First-principles data

Compound & Symmetry & System & Theory & Remark & Result & experimental value \\
\hline
SnGe & P3m1 & (112̄0) surface, H-capped slab of thickness 8.6 Å & DFT (LDA) & doubtful: it includes the strain energy of another functional's geometry & surface energy γ relative to the bulk crystal and gas-phase H₂ 0.290 J/m² & - \\
Ru & - & (0001) thin film, t ≈ 13 Å, outermost Ru atoms replaced with Pt & LDA (VWN) & - & mean density of states in a window of roughly ±0.2 eV centred on EF 0.946 states/eV per atom & - \\
Ti3TaNbRu5 & Pm & - & DFT-PBEsol & - & calculated bandgap energy 0.00 eV & - \\
Te & C2 & - & DFT-PBE & - & atomic volume 34.5 Å3/atom & Te (P3121): volume = 34.00 Å³/atom (diffraction) \\
Y₂PF₃ & Cmmm & - & vdW-DF2 & - & calculated largest energy gap near the Fermi level 0.732 eV; calculated ε(lowest unoccupied) − ε(highest occupied) 0.732 eV & - \\
Nb₂Mo₂SSe₇ & P3m1 & - & DFT (LDA) & doubtful & mean density of states in a window of roughly ±0.4 eV centred on EF 0.388 states/eV per atom & - \\
rutile-type SiO₂ & - & (100) surface, 12.6 Å thick & HSE06@PBE & - & EA 3.18 eV & SiO2 (phase not stated): electron affinity = 0.9 eV \\
Hf₂Ti₅N₇ & P1̄ & - & DFT-r2SCAN & - & mean density of states in a window of roughly ±0.4 eV centred on EF 0.384 states/eV per atom & - \\
zinc-blende GaSb & F-43m & (110) surface, 13.2 Å film & PW91 & - & ionization potential 4.40 eV & ionisation energy = 4.76 eV (single crystal, (110) face, photoelectric threshold) \\
WMoO₆ & Pm & 2D slab, 2 monolayers & rVV10 & - & direction-averaged hole mass mh (harmonic mean) 1.236 mₑ & - \\
HgIn & R3̄m & (112̄0) surface, 11.1 Å thick & DFT-PBE & - & average distance from each atom to its closest neighbor 3.087 angstrom; vertical distance between the film's topmost and bottommost nuclei 9.593 angstrom; smallest interatomic separation 3.059 angstrom & - \\
WMo₇N₈ & P6̄m2 & bismuth substitutional on molybdenum (Bi_Mo) (site 4 of 4), doped with 14.3% bismuth & DFT-PBE & - & mean density of states in a window of roughly ±0.4 eV centred on EF 0.336 states/eV per atom & - \\